First-principles data

* RuCuAl₄ in R3̄m, neutral copper vacancy defect, 24-atom supercell, referenced to the pure elements: PET-MAD-S 1.6 (machine-learned potential) defect formation energy 1.27 eV
* Ag in Fm-3m, Pt substituting for Ag, 1 in 27: r2SCAN meta-GGA (remark: doubtful) substitution energy -0.32 eV
* InAlSbBi in R3m, neutral In-on-Sb antisite, 28-atom cell, from the pure elements: r2SCAN meta-GGA (remark: doubtful: it includes the strain energy of another functional's geometry) defect formation energy 1.74 eV
* ordered ZnS₀.₅Se₀.₅ in R3m, (112̄0) surface, 7.8 Å thick: PBE+D3(BJ) ionization energy 5.84 eV
* cristobalite-like GeSe₂ in I4̄2d, (110) surface, 10.2 Å thick: optB86b-vdW (remark: doubtful: it includes the strain energy of another functional's geometry) surface energy σ 0.62 J/m2
* AlP in Imm2, sulfur dopant on a phosphorus site, 1-in-16 doping, with -1% equibiaxial strain parallel to (110): GGA-PBEsol theoretical max. energy gap near EF 1.262 eV, theoretical highest occupied to lowest unoccupied eigenvalue gap 0.000 eV [experiment: undoped AlP (F-43m): band gap = 2.45 eV (300 K, indirect absorption edge)]
* Al12SbP3As8 in Cm: PET-MAD-S 1.6 (machine-learned potential) Voigt–Reuss–Hill shear modulus 40.52 GPa, E_Hill 101.5 GPa, highest Γ-point phonon frequency of the simulation cell 409.7 cm⁻¹, mixing enthalpy with respect to Imm2 Al₃PAs₂ and Imm2 Al₃SbAs₂ 8.192 meV per atom
* ordered CuIn₀.₅Al₀.₅O₂ in P3̄m1, (101̄0) surface, 8.0 Å thick: DFT-LDA (remark: doubtful: it includes the strain energy of another functional's geometry) surface energy σ 0.79 J/m2